Within PBEsol, RuSi4P4 (space group P1) is found to have a V/N of 17 Å^3/atom.
Within HSE06, YLuV2O8 (space group I-4) is found to have a V/N of 12 Å^3/atom.
K4Na2AsBi (space group P-6m2) was studied in GAM, where its V/N equals 39 Å^3/atom.
Within r2SCAN+SOC, NiAs-type NbS (space group P6_3/mmc) (uniaxial strain ∥ [1-100]: +1%) is found to have a V/N of 16 Å^3/atom. In the lab, unstrained NbS (P63/mmc) shows a volume of 15.42 Å³/atom (diffraction).
Within BEEF-vdW, Ta2Au2In (space group I4/mmm) is found to have a V/N of 20 Å^3/atom.
Fe2NiGa (space group F-43m) was studied in PBEsol, where its V/N equals 11 Å^3/atom. When Fe2NiGa (Fm-3m) is measured, the volume is 12.07 Å³/atom (diffraction).
SrCaF4 (space group I41/amd) was studied in PBEsol, where its V/N equals 15 Å^3/atom.
Within PBEsol, ZrGeO4 (space group Cmmm) is found to have a V/N of 11 Å^3/atom. In experiments on ZrGeO4 (I41/a), the volume is 10.41 Å³/atom (diffraction).